First-principles data

greenockite (CdS), (10-10) facet, 14.3-Å-thick slab by revTPSS -> ionization potential 5.9 eV [lab value: CdS (P63mc): ionisation energy 7.26 eV (photoemission)]
BeHgZnTe3 (Cm), (010) surface, 4.3 Å film by PBE+D3(BJ) -> ionization potential 5.3 eV
In2Ga2Se3Te (#6), two-dimensional crystal, layer number N = 1 by PBEsol+D3(BJ) (remark: doubtful) -> ionization potential 5.2 eV
ordered Ga0.5Al0.5P(11-20) surface (#156), 7.6-Å-thick slab by PBEsol -> ionization potential 5.7 eV
SiP, two-dimensional crystal by PBE -> ionization potential 5.8 eV
ordered Sn0.5Si0.5O2(110) surface (#20), 15.8-Å-thick slab by revPBE+D3(BJ) -> ionization potential 8.4 eV
ordered In0.4Al0.6As(100) surface (#44), 8.3-Å-thick slab by PBE0@PBE -> ionization potential 5.9 eV
FeAlF5 (Immm), (100) surface, 7.2 Å film by PBEsol -> ionization potential 4.5 eV